NaSnI3 (sodium tin iodide) (space group R3c, rhombohedral) by r2SCAN+rVV10 => calculated Kane energy of the transition across the least direct gap 3.38 eV
Ba(IO3)2 (space group Cm, monoclinic) by optB86b-vdW => formation energy -1.15 eV per atom [experimental value: Ba(IO3)2 (C2/c): formation enthalpy = -1027 kJ/mol (compiled standard thermochemical table)]
epsilon-GaSe by r2SCAN, of the electrons alone => birefringence 0.332, refractive index 2.618 [experimental value: size of the birefringence = 0.34 (hexagonal, P-6m2, approximate), refractive index = 2.993 (at 630 nm, in the basal plane, quoted from Abdullaev 1975)]
TaVH3 (space group Cmme), compare: mixture by PBE against the same mixture => energy in PBE above the mixture of its competing phases 63 meV per atom
PbP (lead phosphide) (space group P-6m2, hexagonal) by r2SCAN => net magnetic moment 0.00 μB per atom
LuRhPdGe2 (lutetium rhodium palladium germanide) (space group I-4m2, tetragonal) by r2SCAN => formation energy -0.77 eV per atom
TiMoN (titanium molybdenum nitride) (space group P4/nmm, tetragonal) by r2SCAN => formation energy -1.18 eV per atom
ScBC (space group P-6m2), wavelength: 633, thickness: 10 by PBEsol => least plasma energy over polarisations 4.11 eV, reflectance at 633 nm 55 %, plasmonic quality −ε1/ε2 at 633 nm 0.04, lightness L* 78, redness a* 1, yellowness b* 1
ZrGeO4 (space group I41/a) by r2SCAN, of the electrons alone, at long wavelengths => refractive index 2.129, birefringence 0.058
BaZnF4 (barium zinc fluoride) (space group Cmc21, orthorhombic) by r2SCAN => formation energy -3.41 eV per atom
CsLuMo2O8 (space group P-3m1) by r2SCAN => electronic permittivity 2.83, lowest optical vibration at Γ 33 cm⁻¹, highest vibration at Γ, with the longitudinal shift 975 cm⁻¹
K2MnAsCl (space group P4/nmm, tetragonal) by r2SCAN+rVV10 => volume 27.2 Å³ per atom
Li2ZnTi3O8 (lithium zinc titanium oxide) (space group R3m, rhombohedral) by r2SCAN => volume 10.4 Å³ per atom
Cs2AgAuI4 (cesium silver gold iodide) (space group Cm, monoclinic) by a learned potential, on a structure that the potential relaxed and DFT didn't => volume by a learned potential, on a structure that it relaxed and DFT didn't 42.82 Å³ per atom, formation energy by a learned potential, on a structure that it relaxed and DFT didn't -0.933 eV per atom, energy above rivals by a learned potential, on a structure that it relaxed and DFT didn't 64 meV per atom
ScV2B4C (space group R-3m, rhombohedral) by r2SCAN => calculated band gap 0.00 eV
RbSrCl3 (rubidium strontium chloride) (space group Pnma, orthorhombic) by r2SCAN+rVV10 => net magnetic moment 0.00 μB per atom
BaHgOTe (space group Cmc21, orthorhombic) by HSE06 => calculated band gap 1.45 eV
post-perovskite CaPtO3 by HSE06 => calculated least direct gap 3.26 eV, density 8.29 g/cm³, energy above competing phases 7 meV/atom
LaZn5 intermetallic (space group P6/mmm, hexagonal) by r2SCAN => phonon-limited resistivity at 300 K along the best direction 22.21 μΩ cm, ratio of the highest to the lowest resistivity by direction 1.75, phonon-limited resistivity at 77 K by Ziman's formula in r2SCAN 6.13 μΩ cm, rise of the phonon-limited resistivity with temperature at 300 K in r2SCAN 0.347 % per K, Drude lifetime of the electrons at 300 K in r2SCAN 8.5 fs, plasma energy in r2SCAN 4.32 eV
Cs4RbAu2Cl3 (cesium rubidium gold chloride) (space group P2/m, monoclinic) by r2SCAN+rVV10 => net magnetic moment 0.00 μB per atom
Ru3SnC (ruthenium tin carbide) (space group Pm-3m, cubic) by r2SCAN => formation energy 0.05 eV per atom
Ti3Co3BeB2 (titanium cobalt beryllium boride) (space group P-62m, hexagonal) by r2SCAN => formation energy -0.59 eV per atom
NaAgBi intermetallic (space group P63/mmc, hexagonal) by r2SCAN => volume 24.3 Å³ per atom
Rb4Sb2O5 (space group P21/m, monoclinic) by r2SCAN+rVV10 => net magnetic moment 0.00 μB per atom
La2NBrCl2 (space group C2/m, monoclinic) by HSE06 => calculated least direct gap 4.35 eV
anticotunnite Cs2Se by HSE06+D3 => volume 41.1 Å³ per atom
MgGa2Te4 (magnesium gallium telluride) (space group I-42m, tetragonal) by r2SCAN, of the electrons alone, at long wavelengths => refractive index 2.810, birefringence 0.126
PbFCl-type CaHBr by HSE06+D3 => calculated band gap 4.98 eV
Nd3CuSnS7 (neodymium copper tin sulfide) (space group P63, hexagonal) by PBEsol => least principal strain coefficient in a field along the polar axis -14.3 pC/N, largest coupling of a shear thickness vibration 13.8 %, largest transverse coefficient e31,f of a clamped film 1.30 C/m², largest harvesting figure e31,f²/ε 8.5 GPa
TlCuO (space group P21/m) by a calculation of effective masses (r2SCAN on HSE06's structure, without spin-orbit coupling) => mean hole mass 1.105 mₑ, density-of-states mass of the electrons 0.272 mₑ, electron mass in the lightest direction 0.137 mₑ, electron mass in the heaviest direction 1.06 mₑ, electrons' distance to the next band at their edge 1.75 eV, density-of-states mass of the holes 3.08 mₑ
Cs2PoI6 (space group Fm-3m, cubic) by r2SCAN+rVV10 => volume 45.5 Å³ per atom [experimental value: volume = 45.52 Å³/atom (diffraction)]
K2Mg3AgSb3 (potassium magnesium silver antimonide) (space group P-62m, hexagonal) by r2SCAN => density 4.08 g/cm³, energy above competing phases 57 meV/atom, cohesive energy 2.47 eV/atom